First-principles data

| crystal | symmetry | theory | mean atomic volume [Å³/atom] | observed |
|---|---|---|---|---|
| γ-CuI | F-43m | r2SCAN+rVV10 | 27 | volume = 29.08 Å³/atom (diffraction) |
| hexagonal GaS | - | optB86b-vdW | 22 | volume = 21.57 Å³/atom (diffraction) |
| Ba3O9Sb2Sr | No. 176 | r2SCAN | 16 | Ba3O9Sb2Sr (P-1): volume = 16.27 Å³/atom (298 K, diffraction) |
| Ca3Al2Ge3O12 | Ia-3d | r2SCAN | 11 | - |
| Eu2Si | No. 62 | HSEsol | 30 | volume = 30.87 Å³/atom (diffraction) |
| InSe2Ta | No. 187 | r2SCAN+rVV10 | 22 | - |
| GeTe3Tl3 | No. 2 | r2SCAN | 36 | - |
| CoTi2V2 | No. 139 | r2SCAN+rVV10 | 14 | - |
| CTaTi | No. 156 | r2SCAN | 13 | - |
| Ta3Te2 | No. 139 | optB86b-vdW | 22 | - |
| BaGdO3 | R-3c | r2SCAN | 17 | - |
| Gd2Ru3Al | R-3m | r2SCAN | 18 | - |
| CaCd11Zn4S16 | I-42m | r2SCANh | 24 | - |
| tetragonal LaO4V | No. 141 | r2SCAN+rVV10 | 15 | LaO4V (P21/c): volume = 13.91 Å³/atom (diffraction) |
| S2Sc4Se3 | No. 12 | r2SCAN | 22 | - |
| PbTi2O5 | Pmmn | HSE06 | 14 | - |
| AuCa2P | No. 11 | r2SCAN+rVV10 | 23 | - |
| Ba2LaO6Sb | No. 148 | HSE06 | 16 | - |
| HgHfF6 | R-3 | r2SCAN | 16 | - |
| Co5Fe2Si | No. 123 | r2SCAN | 11 | - |
| Pr3SbO7 | Cmcm | HSE06 | 15 | - |
| Bi4O18PbSi5 | No. 6 | r2SCANh | 14 | - |
| WAlB | Cmcm | r2SCAN | 12 | - |
| Cs2BiSb2 | Fmmm | r2SCANh | 50 | - |